Calculated properties

Crystal  Space group  expt.  Method  Cell volume per atom [Å³/atom]
monoclinic NbTe2  C2/m  volume 26.20 Å³/atom (diffraction)  r²SCAN+rVV10  27
CuIn3Se5 (copper indium selenide)  #1  -  HSE06+D3  26